Computed values

## Mg5CdPt4Au2 (space group I4/mmm)
WC results
calculated energy gap: 0.00 eV

## GaInAg2SSe3 (space group P1)
HISS results
compression modulus: 57 GPa

## TiSiTaC3 (space group Imm2)
PBEsol results
density of states within about 0.2 eV of the Fermi energy: 0.267 states/eV per atom
polycrystalline shear modulus in the Voigt-Reuss-Hill approximation: 175.6 GPa
polycrystalline Young's modulus (Hill): 435.8 GPa
intraband plasma frequency ω_p (isotropic average): 5.309 eV
ρ_0λ averaged over transport directions: 11.63 10⁻¹⁶ Ω m²
VRH Poisson's ratio: 0.241

## SiP (space group R3m), [1-100] axis strained uniaxially by +2%
rev-vdW-DF2 results
atomic volume: 20.7 Å³ per atom
experiment: unstrained SiP (Cmc21): volume 20.64 Å³/atom (293 K, diffraction)

## ordered Ta0.25Nb0.75Mo (space group Pmmm), [010] axis strained uniaxially by -0.8%
HSE06 results
density of states within about 0.2 eV of the Fermi energy: 0.519 states/eV per atom
ΔE vs. the undeformed cell: 0.284 meV per atom
σ (uniaxial, tension positive): -0.916 GPa

## NiLaON (space group Pmmm)
PBEsol+DMFT results
largest persistent d-electron local moment in the paramagnet: 0.198 Bohr magnetons
max. instantaneous d moment: 1.075 Bohr magnetons
quasiparticle mass enhancement: 1.332

## zirconium lead oxide (Zr3PbO8) (space group I-42m)
PBEsol results
compression modulus: 180 GPa

## Fr6Se2IBr (space group P-6m2)
r2SCAN results
calculated energy gap: 1.74 eV

## wurtsalt ZnZrN2 (space group P3m1), +1.5% biaxial strain in the (0001) plane
PBEsol results
calculated lowest direct band-gap energy E_dir: 2.605 eV

## ScGaMgSe2Te2 (space group C2)
r2SCAN results
avg. NN distance at the Sc site (4 neighbors): 2.683 Å

## SnCdCu2STe3 (space group Cm), at 2 gigapascals
r2SCAN results
remark: without LO-TO splitting
top zone-centre optical mode: 304 1/cm

## Cs3SO4Br (space group P-43m)
r2SCAN results
remark: doubtful
hole conductivity effective mass (directional harmonic mean): 7.758 m_e

## intermetallic SrLa (space group P4/nmm)
LDA results
remark: doubtful
Fermi velocity averaged over the Fermi surface: 1.900 10⁵ m/s

## potassium mercury indium selenide (KHg2InSe4) (space group I222), shear strain of +1.5% between the [100] and [010] directions
r2SCAN results
nearest-neighbor distance averaged over all atoms: 2.633 Å
minimum first-shell distance around Se: 2.477 Å
maximum distance from Se to its first-shell neighbors: 2.613 Å

## CaTiPt2In (space group I-4m2)
r2SCAN results
density of states within about 0.2 eV of the Fermi energy: 0.878 states/eV per atom

## Al2InAsSb2 (space group P3m1)
MS1 results
calculated lowest direct band-gap energy E_dir: 0.194 eV

## ruthenium niobium nitride (Ru3NbN4) (space group Pm-3m)
PBEsol results
density: 9.515 g/cm^3
nearest-neighbor distance averaged over all atoms: 2.145 Å
lattice parameter a: 4.289 Å
avg. NN distance at the Ru site (6 neighbors): 2.145 Å

## LuSbO4 (space group P2/c)
r2SCAN results
remark: without LO-TO splitting
top zone-centre optical mode: 763 1/cm

## intermetallic LiZrCu4 (space group F-43m), shear strain of +1.5% between the [110] and [001] directions
PET-MAD-S 1.6 (machine-learned potential) results
ΔE vs. the undeformed cell: 0.589 meV per atom
shear stress σ_s: 0.944 GPa

## intermetallic TaRe (space group Pm-3m), using the TaMn cell parameters
r2SCAN results
nearest-neighbor distance averaged over all atoms: 2.640 Å
avg. NN distance at the Re site (8 neighbors): 2.640 Å

## intermetallic TiV2Mo (space group Fm-3m)
r2SCAN+rVV10 results
density of states within about 0.2 eV of the Fermi energy: 1.704 states/eV per atom
Fermi velocity averaged over the Fermi surface: 3.655 10⁵ m/s

## Sr4PbSe5 (space group I4/m)
MACE-MPA-0 (machine-learned potential) results
C44: 21.28 GPa
VRH Poisson's ratio: 0.242
longitudinal wave speed c_L in a polycrystal: 3.983 km s⁻¹
v_t (polycrystal): 2.324 km s⁻¹
θ_D from the mean sound velocity: 244.2 K

## potassium sodium bismuth bromide (KNa2BiBr6) (space group R3)
r2SCAN results
lattice parameter a: 7.563 Å
length of lattice vector c: 20.52 Å
density: 3.790 g/cm^3
nearest-neighbor distance averaged over all atoms: 2.926 Å

## Ba4BiP3O10 (space group P1)
PBEsol results
remark: doubtful
electron band mass: 1.51 m_e

## Au2K6IBr3 (space group C2)
PBEsol results
remark: without LO-TO splitting
top zone-centre optical mode: 138 1/cm

## barium copper gold oxide (Ba2CuAuO4) (space group P4/mmm), ε_biax = -1% in the (100) plane
PBEsol+D3(BJ) results
density of states within about 0.2 eV of the Fermi energy: 0.708 states/eV per atom
largest single-site spin moment (m_max): 0.000 Bohr magnetons

## intermetallic MnCo5 (space group P-62m)
MEAM (force field) results
atomic volume: 11.1 Å³ per atom

## scandium indium aluminum nitride (ScInAl2N4) (space group R-3m), ε_biax = -3.6% in the (0001) plane
r2SCAN results
strain component in the direction normal to (0001): 1.285 %

## Ca2CdSeO6 (space group R-3)
r2SCAN results
static ε_r: 17.4

## Al2SnSe (space group I-42d), +3% biaxial strain in the (110) plane
r2SCAN results
lattice parameter a: 6.013 Å
length of lattice vector c: 12.45 Å
density: 3.716 g/cm^3
nearest-neighbor distance averaged over all atoms: 2.598 Å
minimum first-shell distance around Se: 2.583 Å
maximum distance from Se to its first-shell neighbors: 2.640 Å

## strontium lanthanum gold phosphide (SrLaAu2P2) (space group P-3m1), [11-20] axis strained uniaxially by -3.6%
WC results
lowest q = 0 optical phonon frequency ν_opt (minus sign if imaginary): 62.80 1/cm

## InGa2Al3Sb6 (space group P3m1), at 3 GPa
HSEsol results
calculated lowest direct band-gap energy E_dir: 0.963 eV